When alamosite (lead metasilicate) is calculated with MS2, the volume is 15 Å^3/atom. As measured, PbSiO3 (P2/c) has a volume of 14.79 Å³/atom (diffraction).

We ran BEEF-vdW on Ta₄AlC₃ MAX phase and found that its ΔEf is -0.6 eV/atom.

When Li₂EuGeS₄ (space group I4̄2m, no. 121) is calculated with r²SCAN+rVV10, the cohesive energy is 4.18 eV/atom.

We ran MS2 on hexagonal lanthanum oxysulfide (space group P3̄m1, no. 164) and found that its ΔEf is -3.3 eV/atom. When it is measured, the formation enthalpy is -1724 kJ/mol (powder, average of compiled experimental values).

We ran vdW-DF-cx on cuprostibite (dicopper antimonide) and found that its cell length a is 3.970 angstrom and its length of lattice vector c is 6.097 angstrom. As measured, it has a = 3.99, c = 6.09 Å (Cu2Sb type).

We ran rVV10 on Mg₁₀Si₃O₁₄(OH)₄ (space group Pnn2, no. 34) and found that its aggregate shear modulus is 88.9 GPa, its effective isotropic Young modulus Y is 220 GPa, its ν (polycrystalline) is 0.238, its elastic constant C11 is 257 GPa, its elastic constant C12 is 64.5 GPa and its elastic constant C13 is 90.8 GPa. Measurements on Mg10Si3O14(OH)4 (superhydrous B, Pnnm) find a shear modulus of 96.99 GPa (Hill average of single-crystal elastic constants) and a Poisson's ratio of 0.24 (Hill average of single-crystal elastic constants).

When Ce₃Pd₃Bi₄ (space group I4̄3d, no. 220) is calculated with optB86b-vdW, the volume is 25 Å^3/atom.

When MnP-type rhodium germanide is calculated with r²SCAN-L, the volume is 15 Å^3/atom. In experiments on it, the volume is 15.01 Å³/atom (diffraction).

We ran rev-vdW-DF2 on hedenbergite (CaFeSi₂O₆) and found that its K0 is 121 GPa. In the lab, it shows a bulk modulus of 120.4 GPa (Brillouin scattering).

When C15 LuFe₂ is calculated with vdW-DF-cx, the cell length a is 7.019 angstrom. Measurements on it find a = 7.217 Å.

When K₄Si₂₃ (space group Pm3̄n, no. 223) is calculated with rVV10, the cell length a is 10.384 angstrom. When it is measured, a = 10.3 Å (single crystal).

When cubic copper nitride is calculated with rev-vdW-DF2 (remark: the highest polar mode's), the TO(Γ) frequency is 645 cm^-1.